Computed values

LiNbO2 in P63/mmc
functional: DFT-r2SCAN
length of lattice vector a: 2.903 Å
lattice parameter c: 10.42 Å
measured: a = 2.9, c = 10.46 Å (experimental value quoted from earlier work)

Ta3Ru4Al in P4/mmm, Ge substituting for Al, 1 in 4
functional: DFT-r2SCAN
length of lattice vector a: 3.064 Å
lattice parameter c: 12.95 Å
average distance from the dopant site to its 8 nearest neighbors: 2.624 Å
relative variation of the volume per atom: 0.056 %

Sc5PdNi4 in P4/mmm
functional: DFT-r2SCAN
length of lattice vector a: 3.174 Å
lattice parameter c: 15.93 Å

BaMg6Zn4 in P-6m2
functional: DFT-r2SCAN
length of lattice vector a: 7.808 Å
lattice parameter c: 4.545 Å